{"compound": "ordered Hf₀.₅Zr₀.₅N", "space_group": "P4/mmm", "method": "DFT-r2SCAN", "volume per atom [A^3/atom]": 11.8}
{"compound": "Ir₂S₃", "space_group": "Pbcn", "system": "no spin", "method": "DFT-PBE", "volume per atom [A^3/atom]": 16.0}
{"compound": "V₂CdO₄", "space_group": "I4₁/a", "method": "r²SCAN+U", "volume per atom [A^3/atom]": 11.8, "experiment": "V2CdO4 (Fd-3m): volume = 11.74 Å³/atom (diffraction)"}
{"compound": "Cs3Tl2Cl5", "space_group": "I4/m", "method": "r²SCAN+rVV10", "volume per atom [A^3/atom]": 31.3}
{"compound": "ZnCo₂Nb", "space_group": "I4/mmm", "method": "DFT-r2SCAN", "volume per atom [A^3/atom]": 13.0}
{"compound": "CuLiSe", "space_group": "P4/nmm", "method": "r²SCANh", "volume per atom [A^3/atom]": 15.8}
{"compound": "inverse Heusler GaNiFe₂", "method": "DFT-PBE", "volume per atom [A^3/atom]": 11.9, "experiment": "GaNiFe2 (Fm-3m): volume = 12.07 Å³/atom (diffraction)"}
{"compound": "NbFe6Ga6", "space_group": "P6/mmm", "method": "DFT-r2SCAN", "volume per atom [A^3/atom]": 13.7}
{"compound": "Sn₃ZnYb₃Li₂", "space_group": "P6̄m2", "method": "DFT-r2SCAN", "volume per atom [A^3/atom]": 23.3}
{"compound": "Tl₃Ag₇Te₄", "space_group": "Pm", "method": "DFT-PBE", "volume per atom [A^3/atom]": 26.9}
{"compound": "POIBr₂", "space_group": "P1̄", "method": "rev-vdW-DF2", "volume per atom [A^3/atom]": 31.4}
{"compound": "Bi₄PdRh", "space_group": "I422", "method": "DFT-r2SCAN", "volume per atom [A^3/atom]": 23.9}